Calculated properties

Co₂B [I4/mcm], biaxial ε_∥ = +2.4%, (001) plane | PBEsol+DMFT | largest lasting moment of a d shell in the paramagnet: 0.449 μB | largest instantaneous moment of a d shell: 1.494 μB | mass enhancement of the quasiparticles: 1.770
GaInAg₂Se₄ [P3̄m1] | HSEsol | calculated band gap: 0.65 eV [experimental value: AgGa0.5In0.5Se2 (alloy, I-42d): band gap = 1.4 eV (optical transmission edge)]
LaSb₂O₄Cl [P4/mmm] | SevenNet-l3i5 (machine-learned potential) | elastic constant C44: 1.94 GPa | Poisson's ratio (Hill average): 0.366
CdAu₂SiS₃Se [Cm] | mBJ | calculated smallest direct gap: 1.771 eV
SnCl₃Br [Pmn2₁] | rev-vdW-DF2 | hole mass (harmonic mean over directions): 1.973 m_e
Ir₆NbTi₅ [Immm], cell parameters taken from Ti₅NbCo₆ | HSE | calculated band gap: 0.00 eV
PtFe₂W [I4̄m2] | HSEsol | calculated band gap: 0.00 eV
Al₂Co₂Ge [P3̄m1] | r²SCAN | lattice constant a: 3.942 Å | lattice constant c: 4.903 Å | density: 6.152 g/cm³ | mean distance to the nearest neighbour: 2.407 Å